Simulation summary

- CdCl2-type NiCl₂: LDA V/N 18 Å^3/atom [experiment: volume = 20.31 Å³/atom (diffraction)]
- K₂RbBiI₆ (Fm3̄m, #225): PBEsol V/N 52 Å^3/atom
- InGaSbBi (R3m, #160), +1.5% biaxial strain in the (10-10) plane: PBEsol V/N 34 Å^3/atom
- Sb₂SSeI₂ (P2₁/m, #11): PET-MAD-S 1.6+D3(BJ) (machine-learned potential) V/N 31 Å^3/atom